With PBEsol+D3(BJ), we obtain for rock-salt magnesium monosulfide in Fm3̄m a theoretical direct band gap of 3.712 eV.

With DFT-PBEsol, we obtain for Hf₃Fe₃PbGe₂ in P6̄2m (remark: doubtful: the cell and its end members may not have kept one structure) an energy relative to the composition-weighted average of HfFeGe and HfFePb in their P6̄2m forms of 21.35 meV/atom.

With DFT-r2SCAN, we obtain for Na2WO4 in Fd-3m a theoretical max. energy gap near E_F of 5.369 eV and a theoretical HOMO-LUMO gap of 5.369 eV.

With DFT (LDA), we obtain for a two-dimensional structure of molybdenum(IV) selenide (MoSe₂) an ionisation energy of 5.8 eV.

Calculations on NaLiTaNbO6 in R3 with MACE-MPA-0 (machine-learned potential) yield a volume per atom of 12 Å³/atom.

Experiment gives undoped Zn2SiO4 (willemite, R-3) a band gap of 5.4 eV. Calculations on In substituting for Si in Zn2SiO4 in I-42d (1 in 4) with DFT-PBEsol yield a theoretical max. energy gap near E_F of 2.147 eV and a theoretical HOMO-LUMO gap of 0.000 eV.

With DFT (LDA), we obtain for TiCoGe in P31m a DOS within ~0.4 eV of E_F of 0.843 states/eV per atom and a largest atomic spin magnetic moment of 0.001 Bohr magnetons.

Calculations on a neutral Sn antisite on the Ge site (SnGe) in SnGeO₂ in P4/nmm (32-atom host supercell) with DFT-HSE06 yield a theoretical max. energy gap near E_F of 1.287 eV and a theoretical HOMO-LUMO gap of 1.287 eV.

With DFT-r2SCAN, we obtain for a neutral Pb vacancy (site 2 of 2) in Ca3La3Pb2 in R-3m (32-atom cell) a mean outward relaxation of the nearest neighbours around the defect of 0.081 Å and a maximum host-atom displacement of 0.089 Å.

In experiments on NiSi (Pnma), the work function is 4.82 eV. With DFT-PBE, we obtain for the (001) surface of B20 NiSi in P213 (6.8 Å film) a vacuum work function of 4.6 eV.

With rSCAN, we obtain for a neutral Na antisite on the Cr site (NaCr) in sodium chromium oxide (NaCrO₂) in C2/m (32-atom host supercell, chemical potentials taken from the elemental phases) (remark: doubtful: it includes the strain energy of another functional's geometry) a formation energy E_f of 3.6 eV.

With PBE+D3(BJ), we obtain for a two-dimensional structure of Hf₂SnS₃Se₃ in Cm (1L nanosheet) an E_form of -1.0 eV atom⁻¹.

In experiments on CoPd (alloy, Fm-3m), the saturation moment per atom is 1.165 μB (magnetic induction). Calculations on L10 CoPd with DFT (LDA) yield a net magnetic moment μ of 1.1 μB per atom.

With DFT-PBE, we obtain for Sc₂InGaAl₄O₁₂ in P1 (remark: doubtful) a harmonic average of the effective mass of holes over crystal directions of 5.691 m_0.

With PBE+D3(BJ), we obtain for AlGa₃Te₂Se₂ in P3m1 a harmonic average of the effective mass of holes over crystal directions of 0.185 m_0, a Voigt–Reuss–Hill shear modulus of 17.70 GPa, a Young's modulus (Voigt–Reuss–Hill average) of 44.10 GPa, a maximum phonon frequency at Γ (simulation cell) of 385.6 cm-1 and an energy relative to the composition-weighted average of Ga₂TeSe and Al₂TeSe in their P6̄m2 forms of -15.07 meV/atom.

With AM05, we obtain for the (010) surface of MoGeO4 in Cmmm (10.1 Å film) (remark: not the ground state; doubtful) a vacuum work function of 5.0 eV.